Calculated properties

Compound  Symmetry  System  Functional  Result  observed
Ga<sub>6</sub>PAs<sub>5</sub>  P3m1  (10-10) biaxial strain, ε = +2.4%  r²SCAN  c lattice constant 20.11 Å; mass density 4.930 g cm⁻³; average distance from each atom to its closest neighbor 2.441 Å; distance from arsenic to the closest atom in its first coordination shell 2.449 Å; maximum distance from As to its first-shell neighbors 2.511 Å; out-of-plane strain normal to (10-10) -1.167 %  -
vacancy-ordered double perovskite cesium hexachloroplatinate  -  -  PBE  V/N 32.8 Å3/atom  volume = 29.35 Å³/atom (diffraction)
Pd<sub>2</sub>BiSb  P-6m2  -  PBE  DOS at the Fermi level 0.477 states/eV per atom; average Fermi velocity 8.402 10⁵ m/s  -
Ge<sub>5</sub>Si  Imm2  -3% [100] uniaxial strain  Tersoff (force field)  lowest zone-center optical phonon frequency (negative if imaginary) 135.7 cm⁻¹  -